How well do first-principles methods describe C6H4SBr2 (P21/c)?

Volume
- calculated, rVV10: 14.02 Å³/atom
- calculated, r2SCAN+D3(BJ): 14.15 Å³/atom
- calculated, PET-MAD-S 1.6+D3(BJ) (machine-learned potential): 14.21 Å³/atom
- calculated, HSE06+D3: 15.02 Å³/atom
- calculated, r2SCAN+rVV10: 13.94 Å³/atom
- measured: 14.62 Å³/atom (173 K, diffraction)